Calculated properties

Compound & Symmetry & Case & Method & Result & measured \\
\hline
Nb$_{2}$ZrSiO$_{8}$ & Pmm2 & - & PET-OMat-S (machine-learned potential) & minimum optical phonon frequency ω$_{min}$ at the Γ point (imaginary modes negative) -233.8 cm-1 & - \\
GeSi$_{2}$ & P3m1 & - & HSE03 & theoretical band gap 0.8 eV & - \\
CuO & P4$_{2}$/mmc & -0.75% biaxial strain in the (001) plane & DFT (PBE) & perpendicular strain ε$_{⊥}$ along the (001) normal 0.595 % & - \\
Ta$_{2}$O$_{5}$ & Pbam & - & DFT (PBE) & theoretical minimum direct energy gap 3.002 eV & Ta2O5 (Amm2): band gap 4.0 eV (powder, diffuse reflectance) \\
ScNbC$_{2}$ & R$\bar{3}$m & +0.5% biaxial strain in the (0001) plane & vdW-DF-C09 & DOS at E$_{F}$ 0.160 states/eV per atom; Fermi velocity averaged over the Fermi surface 5.322 10⁵ m/s & - \\
Al$_{5}$P$_{2}$As$_{3}$ & Imm2 & on the lattice of Ga5P2As3 & DFT (PBEsol) & orientationally averaged effective hole mass (harmonic average) 0.315 m_e & - \\
β-H$_{2}$NiO$_{2}$ & - & - & LDA+U & theoretical band gap 2.8 eV & optical gap 3.7 eV (approximate, p-type, discharged electrode material, optical absorption) \\
GeZrO4 & P-4m2 & - & DFT (PBEsol) & theoretical minimum direct energy gap 0.938 eV & - \\